DFT results

- NaLi₃Be₂Te₂S₂ [Cm, #8]: optPBE-vdW formation energy -0.99 eV atom⁻¹
- tetragonal strontium titanate [I4/mcm, #140]: r2SCAN calculated band gap 2.31 eV; vs experiment: band gap 3.26 eV (perovskite, single crystal, 3 K, optical absorption)
- Cu₂ZnBr₄ [I4̄2m, #121]: r2SCAN density 4.783 g/cm³, avg. NN distance rNN 2.434 Å, lattice parameter a 5.670 Å, c-axis lattice parameter 11.06 Å, mean bond length between the Br site and its 3 nearest neighbours 2.442 Å
- gallium nitride [P4₂/mnm, #136], at p = 8 GPa: PBEsol lowest zone-center optical phonon frequency (negative if imaginary) 61.37 1/cm, κl,avg (300 K) 146.0 W/mK, lattice contribution to the thermal conductivity normal to the c axis at room temperature 130.7 W/mK, lattice thermal conductivity in the c direction at room temperature 176.6 W/mK, average lattice thermal conductivity of the isotopically pure crystal at room temperature 158.8 W/mK; vs experiment: GaN (P63mc): thermal conductivity 2 W/(cm K) (single crystal, 1e+18 carriers per cm³, in the basal plane, 298 K, n-type, laser flash), thermal conductivity 2 W/(cm K), or 200 W/(m K) (single crystal, 1e+18 carriers per cm³, along c, 298 K, n-type, laser flash); GaN (P63mc) at ambient pressure: thermal conductivity 2 W/(cm K) (approximate)